According to PET-OMAD-S (machine-learned potential), HfNi2Ga in Fm-3m has a bulk modulus of 162 GPa.

At the PET-OMAD-S (machine-learned potential) level, RuCoSi2 in P4/mmm shows a bulk modulus of 241 GPa.

According to DFT-PBEsol, rock-salt PbSe in Fm-3m has a bulk modulus of 54 GPa. Experimentally, PbSe (Fm-3m) has a bulk modulus of 50 GPa.

At the DFT (LDA) level, TiSi2C3 in I-4m2 shows a bulk modulus of 206 GPa.

At the PET-OMAD-S (machine-learned potential) level, ilmenite-type MgGeO3 in R-3 shows a bulk modulus of 174 GPa. As measured, MgGeO3 (R-3) has a bulk modulus of 187 GPa (ilmenite, cubic-anvil XRD).

According to PET-OMAD-S (machine-learned potential), ordered Sr0.75Ca0.25F2 in Pm-3m has a bulk modulus of 74 GPa.

According to DFT-PBEsol, hcp Cd in P63/mmc has a bulk modulus of 57 GPa. Measurements on it find a bulk modulus of 46.7 GPa (hcp).

At the PET-OMat-S (machine-learned potential) level, Y2ScInN4 in R-3m shows a bulk modulus of 163 GPa.

At the DFT-PBEsol level, wurtzite CdS in P63mc shows a bulk modulus of 62 GPa. Measurements on CdS (P63mc) find a bulk modulus of 59 GPa (hexagonal, polycrystal, 293 K).

At the DFT-PBE level, zinc blende Si0.5Ge0.5 in F-43m shows a bulk modulus of 74 GPa.

According to DFT-PBEsol, LaRuGa in P4/nmm has a bulk modulus of 66 GPa.

According to PET-OMAD-S (machine-learned potential), CaCl2 in Fm-3m has a bulk modulus of 43 GPa.

According to DFT-PBEsol, fluorite-type PtIn2 has a bulk modulus of 108 GPa.

At the DFT-PBEsol level, ScAuSi in F-43m shows a bulk modulus of 118 GPa.

According to DFT-r2SCAN, HfZr2C2N in P3m1 has a bulk modulus of 244 GPa.

At the PET-OMAD-S (machine-learned potential) level, Li4Mg3ZnAs4 in P-43m shows a bulk modulus of 46 GPa.

At the PET-OMAD-S (machine-learned potential) level, hcp Zr shows a bulk modulus of 88 GPa. When it is measured, the bulk modulus is 94.5 GPa (adiabatic, ultrasonics).

At the DFT-r2SCAN level, HfNbSi in P3m1 shows a bulk modulus of 130 GPa.

At the GFN1-xTB (tight binding) level, B2NP in P3m1 shows a bulk modulus of 218 GPa.

At the DFT-PBEsol level, W shows a bulk modulus of 325 GPa. As measured, it has a bulk modulus of 323 GPa.

At the PBE+D3(BJ) level, CaZn3O4 in P-43m shows a bulk modulus of 106 GPa.

According to DFT-PBEsol, B2 CoAl in Pm-3m has a bulk modulus of 195 GPa. As measured, CoAl (Pm-3m) has a bulk modulus of 162 GPa.

At the DFT-PBEsol level, MoSiAs in P4/nmm shows a bulk modulus of 177 GPa.

At the DFT-PBEsol level, Zr2RuN in P63/mmc shows a bulk modulus of 205 GPa.

According to DFT-PBEsol, Li3Sb in Fm-3m (at 4.5 GPa) has a bulk modulus of 50 GPa.

According to DFT-PBEsol, BeZnS2 in P-4m2 has a bulk modulus of 88 GPa.

At the PET-OMAD-S (machine-learned potential) level, NaAlSi in P4/nmm (P = 2 GPa) shows a bulk modulus of 48 GPa.

At the revTPSS level, rock-salt CsH in Fm-3m shows a bulk modulus of 14 GPa. In experiments on it, the bulk modulus is 8 GPa (NaCl structure).

According to DFT-PBEsol, antifluorite Na2S in Fm-3m has a bulk modulus of 30 GPa. In experiments on it, the bulk modulus is 49.4 GPa (antifluorite).

According to PET-OMAD-S (machine-learned potential), SiSe2 in P41212 has a bulk modulus of 18 GPa.

According to DFT-PBEsol, TiVCN in P3m1 has a bulk modulus of 284 GPa.

According to DFT-PBEsol, α-GaF3 has a bulk modulus of 40 GPa. When it is measured, the bulk modulus is 28 GPa (powder, angle-dispersive X-ray diffraction up to 10 GPa).